DFT results

Compound; Space group; System; Functional; Remark; Volume per atom [Å³ per atom]; lab value
HgAl4Sb4S; #160; -; DFT-PBEsol; -; 28; -
Sr2P; #141; -; DFT-PBEsol; -; 39; -
InGa4Sb5; #44; -; PET-MAD-S 1.6+D3(BJ) (machine-learned potential); -; 30; -
Mg2SeTe; R-3m; +1% uniaxial strain along [1-100]; DFT (LDA); -; 22; -
PbHfO3; #148; -; DFT-HSE06; doubtful: it relaxed to a cell whose proportions differ from the given one's by over 8%; 20; PbHfO3 (Pbam): volume 13.97 Å³/atom (diffraction)
W3MoC4; #35; -; rVV10; -; 11; -
SiO2; P21/c; -; vdW-DF3-opt1; -; 13; SiO2 (P3221): volume 12.57 Å³/atom (diffraction)
Sr2AuNi2; #71; -; DFT-PBEsol; -; 21; -